First-principles data

TaFeLaBaO6 [I-4, No. 82]; PET-OMat-S (machine-learned potential); average volume per atom 13.7 Å³/atom
SnPt2SrGe [P4/nmm, No. 129]; r2SCAN+SOC; average volume per atom 21.1 Å³/atom
NiFe3 [P2/m, No. 10]; PBEsol; average volume per atom 11.0 Å³/atom
AlCoMg2 [P6_3/mmc, No. 194]; r2SCAN; average volume per atom 16.5 Å³/atom
AgRh5P [P4/mmm, No. 123]; r2SCAN; average volume per atom 14.4 Å³/atom
GaAuNb [P-6m2, No. 187]; PBEsol; average volume per atom 16.4 Å³/atom
SnVO4 [I4_1md, No. 109], FM configuration; PBEsol; average volume per atom 11.0 Å³/atom
Sn2NiCoIn2 [R3m, No. 160], under biaxial strain of -0.8% in the (11-20) plane; LDA; average volume per atom 18.5 Å³/atom
GaIn4Sb2As3 [Cm, No. 8], under biaxial strain of +0.5% in the (100) plane; MACE-MPA-0 (machine-learned potential); average volume per atom 31.1 Å³/atom
Ag [R-3m, No. 166]; HSE06; average volume per atom 17.7 Å³/atom [experimental value: Ag (Fm-3m): volume = 17.05 Å³/atom (293 K, diffraction)]
AlWTiHf2N5 [Imm2]; PET-OMat-S (machine-learned potential); average volume per atom 10.4 Å³/atom
PbPt6Cr [P4/mmm, No. 123]; SevenNet-l3i5 (machine-learned potential); average volume per atom 16.4 Å³/atom
PbGe4S2Te3 [Cm, No. 8]; PBEsol; average volume per atom 24.6 Å³/atom
Sn2GeSi [R-3m]; r2SCAN; average volume per atom 28.0 Å³/atom
AlFe2B2 MAB phase; CHGNet 0.3.0 (machine-learned potential); average volume per atom 9.1 Å³/atom [experimental value: volume = 9.28 Å³/atom (diffraction)]
Pd3Sb4 [C2/m, No. 12], at a pressure of 7.5 GPa; r2SCAN; average volume per atom 20.3 Å³/atom
Ag2Se3 [R-3m]; optPBE-vdW; average volume per atom 21.7 Å³/atom
Al5P2AsSb2 [I-4m2]; PET-OMAD-S+D3(BJ) (machine-learned potential); average volume per atom 23.4 Å³/atom
Co3RuNi4Si4 [P-1], +2% biaxial strain in the (100) plane; MACE-MPA-0 (machine-learned potential); average volume per atom 11.5 Å³/atom
PtS2O8 [C2/m, No. 12]; r2SCAN+rVV10; average volume per atom 12.6 Å³/atom
WMoTa2Si2C6 [Cm, No. 8], under biaxial strain of -1.2% in the (001) plane; HISS; average volume per atom 12.0 Å³/atom
Ga3Pt2Mg2 [C2/m, No. 12]; PBEsol; average volume per atom 17.0 Å³/atom
monoclinic Cu2SiS3; r2SCAN; average volume per atom 17.4 Å³/atom
Ag16Eu6C [Im-3m, No. 229]; PBE+U; average volume per atom 22.5 Å³/atom